DFT results

| Crystal | Symmetry | System | experiment | Theory | Remark | Result |
|---|---|---|---|---|---|---|
| VSnS3Se | Pm | on the lattice of TaSnS3Se | - | rev-vdW-DF2 | - | theoretical band gap 0.0 eV |
| tetragonal Ti$_{4}$RuPd | P4/mmm | - | - | AM05 | doubtful: it includes the strain energy of another functional's geometry | formation energy -0.5 eV/atom |
| orthorhombic In$_{2}$TeSe | Fmmm | (010)-plane biaxial strain: -0.75% | - | MACE-MPA-0 (machine-learned potential) | - | volume 32 Å³/atom |
| Li4Cu3 | I4/mmm | - | - | PET-OMat-S (machine-learned potential) | - | lowest optical phonon at the zone centre (negative if imaginary) 37.96 cm⁻¹ |
| rock-salt GaN | Fm-3m | - | GaN (P63mc): Poisson's ratio = 0.255 (isotropic average of measured elastic constants), longitudinal speed of sound = 7.799 km/s (single crystal, average of measured single-crystal elastic constants), transverse speed of sound = 4.44 km/s (from the single-crystal elastic constants), Debye temperature = 600 K (298 K) | HSEsol+SOC | - | Poisson's ratio (Hill average) 0.229; longitudinal speed of sound in a polycrystal 8.093 km/s; transverse speed of sound in a polycrystal 4.796 km/s; elastic Debye temperature 756.9 K |
| Ti₂NbSiGe₅ | C2, monoclinic | at 8 GPa | - | HSE03 | - | theoretical band gap 0.0 eV |
| tetragonal In$_{2}$CS | I-42d | +3% uniaxial strain parallel to [110] | - | hybrid DFT (HSE06) | - | mean transverse strain -0.908 % |
| tetragonal Sr$_{2}$CuPd$_{3}$P$_{4}$ | P-4m2 | (001)-plane biaxial strain: -1.5% | - | DFT (r2SCAN) | doubtful | density of states within about 0.2 eV of the Fermi level 0.320 states/eV per atom; energy relative to the unstrained cell 3.891 meV/atom |
| orthorhombic NbAu$_{5}$ | Cmmm | (001)-plane biaxial strain: +2% | - | DFT (r2SCAN) | - | longest distance from Nb to its first shell of neighbours 2.999 Å; strain normal to the (001) plane -3.094 % |
| SrMoPO2 | P4/mmm | - | - | DFT (PBEsol) | - | volume 15 Å³/atom |
| rhombohedral WCr$_{4}$Mo$_{2}$ | R-3m | - | - | DFT (r2SCAN) | - | volume 13 Å³/atom |
| hexagonal Zr$_{3}$PdNiCuAl$_{3}$ | P-6 | (11-20)-plane biaxial strain: -0.75% | - | hybrid DFT (HSE06) | - | density of states within about 0.2 eV of the Fermi level 0.410 states/eV per atom; energy relative to the unstrained cell 1.224 meV/atom; mean in-plane stress, positive in tension -1.656 GPa |
| tetragonal LiHg$_{2}$AlSe$_{4}$ | I-4 | - | - | hybrid DFT (HSE06) | - | theoretical smallest direct gap 1.858 eV; hole mass (harmonic mean over directions) 0.402 m_e |
| hexagonal YAgSi | P6$_{3}$/mmc | - | - | DFT (r2SCAN) | - | elastic constant C33 111.9 GPa; elastic constant C44 51.22 GPa; Poisson's ratio (Hill average) 0.262; longitudinal speed of sound in a polycrystal 5.192 km/s; transverse speed of sound in a polycrystal 2.950 km/s; elastic Debye temperature 355.5 K |
| monoclinic Pb$_{2}$S$_{3}$ | P2$_{1}$/c | at 1 gigapascals | - | DFT (r2SCAN) | - | lattice constant a 8.900 Å; lattice constant b 6.584 Å; lattice constant c 9.491 Å; density 6.684 g/cm³; mean distance to the nearest neighbour 2.654 Å; shortest distance from S to its first shell of neighbours 2.596 Å |
| hexagonal ScAl$_{2}$C$_{6}$ | P6/mmm | fixed ScAl$_{2}$B$_{6}$ cell | - | DFT (PBEsol) | - | theoretical band gap 0.0 eV |
| orthorhombic Ga$_{4}$AlP$_{2}$As$_{3}$ | Imm2 | (010)-plane biaxial strain: -1.2% | - | DFT (PBEsol) | - | onset of strong absorption (10 per μm) 2.186 eV; reflectance at 589 nm 37.81 %; refractive index at 589 nm 4.156; refractive index at 193 nm 1.118; extinction coefficient at 193 nm 2.692 |
| tetragonal Ti$_{4}$CoCu$_{8}$Al$_{3}$ | P4/mmm | (001)-plane biaxial strain: +0.8% | - | hybrid DFT (HSE06) | doubtful: the cells may be in different spin or electronic states, so their differences needn't come from the stated change | density of states within about 0.4 eV of the Fermi level 0.382 states/eV per atom; spin polarisation near the Fermi level 9.70 %; largest spin moment on one atom 2.096 μB |
| SrRbCl₃ | P4/mbm | - | - | DFT (LDA) | - | theoretical smallest direct gap 4.526 eV |
| rhombohedral YInS$_{2}$ | R-3m | - | - | DFT (r2SCAN) | - | elastic constant C13 28.02 GPa; elastic constant C33 86.49 GPa; elastic constant C44 21.70 GPa; Poisson's ratio (Hill average) 0.267; longitudinal speed of sound in a polycrystal 4.346 km/s; transverse speed of sound in a polycrystal 2.449 km/s |
| monoclinic Ta$_{2}$SnO$_{6}$ | C2/c | +2% uniaxial strain parallel to [010] | - | DFT (PBEsol) | - | energy relative to the unstrained cell 2.266 meV/atom; uniaxial stress, positive in tension 2.872 GPa |
| tetragonal CdAl$_{2}$O$_{4}$ | P-42m | fixed CdGa$_{2}$O$_{4}$ cell | - | MACE-MPA-0 (machine-learned potential) | - | shear modulus (Hill average) 46.32 GPa; Young's modulus (Hill average) 116.0 GPa; elastic constant C11 118.8 GPa; elastic constant C12 67.88 GPa; elastic constant C13 48.57 GPa; elastic constant C33 135.2 GPa |
| tetragonal La | I4/mmm | - | La (Fm-3m): volume = 37.13 Å³/atom (diffraction) | DFT (PBEsol) | - | volume 34 Å³/atom |
| trigonal CaYLi$_{2}$Pb$_{2}$ | P-3m1 | - | - | DFT (PBEsol) | without LO-TO splitting | highest zone-center phonon frequency 380 cm-1 |